Simulation summary

According to r2SCAN, Nd3SbO7 [Cmcm, orthorhombic] has a per-axis rms displacement of Nd atoms from equilibrium at 0 K of 0.033 Å, a per-axis rms displacement of Sb atoms from equilibrium at 0 K of 0.028 Å and a per-axis rms displacement of O atoms from equilibrium at 0 K of 0.057 Å.

At the r2SCAN level, BeZnS2 [R3m, rhombohedral] shows a static k value of 8.

According to r2SCAN + SOC, SrGe3S4 [Pm, monoclinic] (remark: The undoped crystal's own electrons and holes change the coefficient by 10 μV/K or more up to 10¹⁸ per cm³ at 900 K, and the second set's often at heavier doping and lower temperature too. Those values hang on the gap, and on giving electrons and holes the same relaxation time. r2SCAN usually makes a gap too narrow. HSE06 gives these bands a gap of 1.19 eV) has an intrinsic Seebeck coefficient along the direction of highest electrical conductivity at 600 K of -462 uV/K, an intrinsic Seebeck coefficient along the direction of highest electrical conductivity at 900 K of -299 uV/K, an intrinsic S at T = 600 K along the principal axis with the second-largest σ of -408 uV/K, an intrinsic S at T = 900 K along the principal axis with the second-largest σ of -248 uV/K, an intrinsic S at T = 600 K along the principal axis with the smallest σ of 252 uV/K and an intrinsic S at T = 900 K along the principal axis with the smallest σ of 177 uV/K.

At the r2SCAN level, aluminum niobate [P2/c, monoclinic] (remark: without LO-TO splitting) shows a highest Γ-point phonon frequency of 847 1/cm.

At the r2SCAN level, MgHfO3 [R3c] shows a Frohlich parameter (hole) of 5.0 and an electron polaron coupling constant α of 2.3.

According to HSE06 + SOC, conduction electrons in Mg5CaSe6 [C2/m, monoclinic] has a Seebeck coefficient at 300 K and a carrier concentration of 1e+18 cm⁻³ of -426 uV/K, a Seebeck coefficient at 300 K and a carrier concentration of 1e+19 cm⁻³ of -235 uV/K, a Seebeck coefficient at 300 K and a carrier concentration of 1e+20 cm⁻³ of -92 uV/K and a Seebeck coefficient at 300 K and a carrier concentration of 1e+21 cm⁻³ of -26 uV/K.

At the r2SCAN+U and HSE06 level, kröhnkite-type Na2Fe(SO4)2·2H2O shows a maximum polar LO phonon wavenumber of 3427 1/cm.

At the r2SCAN level, orthorhombic nickel germanide shows a mean atomic volume of 13 Å^3/atom. When NiGe (Pnma) is measured, the volume is 13.40 Å³/atom (diffraction).